Simulation summary

Al1 La1 Ni1 (P6̄2m, hexagonal), in the LaNiZn lattice by GGA-PBE -> mean density of states in a window of roughly ±0.2 eV centred on E_F 0.842 states/eV per atom
ordered Ge₀.₇₅Si₀.₂₅ (P3m1, trigonal) by PET-OMat-S (machine-learned potential) -> cell volume per atom 22.9 A^3/atom
Cr8 Na1 O13 (R3̄, rhombohedral) by PBE+U -> lattice parameter along the a axis 7.815 Å, unit cell dimension c 13.94 Å
Mo1 S1 Se1 (P3m1, trigonal) by GFN1-xTB (tight binding) (remark: doubtful: it relaxed to a cell whose proportions differ from the given one's by over 8%) -> E − E(P6̄m2 ordering) 4.473 meV/atom
Mo (Im-3m), at 4.5 GPa by PW91+SOC -> mean density of states in a window of roughly ±0.2 eV centred on E_F 0.619 states/eV per atom, average Fermi velocity 7.984 10⁵ m/s
Au1 Cu7 In4 (P2/m, monoclinic), in the Ni₇AuIn₄ lattice by r²SCAN+rVV10 -> calculated bandgap energy 0.00 eV
AuCuSn8 (C222), -2% uniaxial strain along [100] by GGA-PBEsol -> elastic strain energy 1.600 meV/atom, uniaxial tensile stress (negative in compression) -1.161 GPa
SnSiGe2 (Pmm2) by GGA-PBEsol -> cell volume per atom 24.8 A^3/atom
wurtzite indium(III) nitride (P6₃mc, hexagonal), P = 1.5 GPa by PBE+D3(BJ) -> cell volume per atom 15.6 A^3/atom; vs lab value: InN (P63mc) at ambient pressure: volume = 15.39 Å³/atom (diffraction)
Nb1 O8 Ti3 (C2/m, monoclinic), -1.2% equibiaxial strain in (100) by GGA-PBEsol -> calculated bandgap energy 0.00 eV
B7 In1 N8 (Cmm2, orthorhombic) by rev-vdW-DF2 (remark: doubtful) -> harmonic mean of the directional hole effective masses 0.696 m₀
zinc metagermanate ilmenite by HSE06@PBE -> calculated bandgap energy 3.85 eV
K2Li2TeSe3 (P3m1), at 0.5 GPa by WC -> calculated minimum direct energy gap 0.459 eV
hexagonal Ge2Sb2Te5 (P-3m1), +2% uniaxial strain along [11-20], other dimensions held by rev-vdW-DF2 -> elastic strain energy 2.946 meV/atom, uniaxial tensile stress (negative in compression) 1.571 GPa
InBi (P4/nmm) by GGA-PBE -> mean density of states in a window of roughly ±0.2 eV centred on E_F 0.292 states/eV per atom, average Fermi velocity 6.464 10⁵ m/s
InGa3Se3S (P3m1) by SevenNet-l3i5+D3(BJ) (machine-learned potential) -> Hill-averaged shear modulus G_H 14.24 GPa, Hill-averaged Young's modulus 37.79 GPa, C11 78.04 GPa, C12 36.09 GPa, C13 15.63 GPa, C33 51.16 GPa
Bi2 In1 Sb1 Te6, 2D form, +0.5% in-plane biaxial strain by GGA-PBEsol (remark: doubtful) -> electron affinity (EA) 4.64 eV
Cs3RbLi2In2Cl12 (R3m) by GGA-PBEsol -> ΔH_f -1.71 eV per atom
ordered Sn₀.₅Ge₀.₂₅Si₀.₂₅O₂ (I4̄, tetragonal) by GGA-PBE -> ΔH_f -1.75 eV per atom
hafnium germanate (HfGeO₄) (P4̄m2, tetragonal), in the HfZrO₄ lattice by GW (G0W0 from PBE) -> calculated minimum direct energy gap 0.906 eV
silicon dioxide (SiO₂) (C222₁, orthorhombic), +3% uniaxial deformation along [001], cell otherwise fixed by GW (G0W0 from PBE) -> calculated bandgap energy 8.68 eV; vs lab value: unstrained SiO2 (amorphous, fused silica): band gap = 9.0 eV (298 K)
ordered CoW₀.₅Mo₀.₅O₄ (P2, monoclinic), -3.6% uniaxial deformation along [100], cell otherwise fixed by PET-OMat-S (machine-learned potential) -> elastic strain energy 9.535 meV/atom, uniaxial tensile stress (negative in compression) -7.687 GPa
Al1 In1 O3 (R32, rhombohedral), +2% equibiaxial strain in (101̄0) by GGA-PBEsol -> elastic strain energy 7.810 meV/atom, avg. in-plane stress (+ = tension) 6.131 GPa
Ag1 Cu1 Ni4 Sn2 (R3̄m, rhombohedral), -0.8% equibiaxial strain in (0001) by GGA-PBE -> cell volume per atom 14.0 A^3/atom